Computed values

Compound; Space group; System; Method; Remark; Ionization potential (IP) [eV]; lab value
BaSeO3(010) surface; P21/m; 11.3 Å thin film; HSE06@PBE; -; 7.13; -
Cs3Rb3Cl3IBr2(100) surface; Cmm2; 8.7 Å thin film; DFT-PBEsol; -; 5.06; -
Ba2ZnO3(001) surface; C2/c; 12.4 Å thin film; revTPSS; -; 4.07; -
In2NAs(100) surface; Pmn21; 5.8 Å thin film; PBE+D3(BJ); -; 5.11; -
2H-SiC(10-10) surface; -; H-terminated 13.4 Å slab; DFT-r2SCAN; -; 5.12; -
CrBr3; R-3; free-standing 2D crystal, 2 monolayers; TPSS; -; 6.43; -
ordered Mg0.5Zn0.5O(11-20) surface; P3m1; 9.9 Å thin film; HSE06@PBE; -; 7.25; -
ordered W0.5Mo0.5Te1.5S0.5; -; free-standing 2D crystal; DFT-HSE06; doubtful; 5.01; -
PtS2; P-3m1; free-standing 2D crystal, 1 monolayer; PBE+D3(BJ); -; 6.34; -
InGaSb2; P3m1; (11-20) surface, 8.9 Å film; DFT-r2SCAN; -; 4.95; -
BaCuTeF(100) surface; P4/nmm; 8.6 Å thin film; DFT-PBEsol; -; 3.17; -
ordered In0.2Ga0.4Al0.4Sb(11-20) surface; R3m; 6.7 Å thin film; DFT (LDA); -; 4.92; -
SrInAl2Sb(11-20) surface; P3m1; 4.5 Å thin film; DFT-PBEsol; -; 4.01; -
alpha-quartz SiO2(0001) surface; -; 5.5 Å thin film; DFT (LDA); -; 8.57; SiO2 (amorphous): ionisation energy 9.4 eV
CrSiTeS2; -; free-standing 2D crystal; DFT (LDA); not the ground state; 5.70; -
α-GeS; -; free-standing 2D crystal, 1 monolayer; PBE0@PBE; -; 5.64; GeS (orthorhombic (GeS-type, Pnma)): ionisation energy 5.7 eV (photoemission)
HfZr2Se6; C2/m; free-standing 2D crystal, 2 monolayers; PBE+D3(BJ); -; 5.47; -
NaYbS2(11-20) surface; R-3m; 7.7 Å thin film; DFT-HSE06; 4f levels left out; 5.74; -
BiSbSTe2; R3m; free-standing 2D crystal, 1 monolayer; PBEsol+D3; doubtful; 6.06; -
4H-SnS2; P63mc; free-standing 2D crystal, 2 monolayers; RPBE+D3; -; 6.67; SnS2 (P-3m1): ionisation energy 6.54 eV
C; Fd-3m; (111) surface, 10.3 Å film, hydrogen-capped; DFT-PBE; -; 3.59; -
InGa3Se4; P21/m; sheet, 1 layer; PBE+D3(BJ); doubtful; 5.82; -
BaTa2O6(100) surface; Pbam; 12.2 Å thin film; DFT-PBE; -; 5.85; -
MgTe; -; slab cut parallel to the (110) plane, thickness t ≈ 12 Å; PW91; -; 4.76; -
3C-AlN(110) surface; -; 7.8 Å thin film; PBEsol+D3; -; 5.52; AlN (P63mc): ionisation energy 9.5 eV (air-exposed epitaxial film, unchanged after sputter and anneal, synchrotron ARUPS)
ordered InSe0.5S0.5; P3m1; free-standing 2D crystal, 2 monolayers; PBE+D3(BJ); -; 5.75; -
InSb3SeS2Te3; -; free-standing 2D crystal; revPBE; doubtful; 5.37; -
ordered Mg0.4Zn0.6Te(010) surface; R3m; 8.7 Å thin film; PBE+D3; -; 5.55; -
RbSbF6(11-20) surface; R-3; 15.5 Å thin film; DFT (LDA); -; 9.96; -
W2Mo2S5Se3; Cm; sheet, 2 layers; HSE06@PBE; doubtful; 4.77; -
zincblende GaP(110) surface; -; 5.8 Å thin film; HSE06@PBE; -; 5.86; ionisation energy 5.95 eV ((110) face)
ST12 Ge(001) surface; -; H-terminated 7.0 Å slab; HSE06@PBE; -; 5.51; -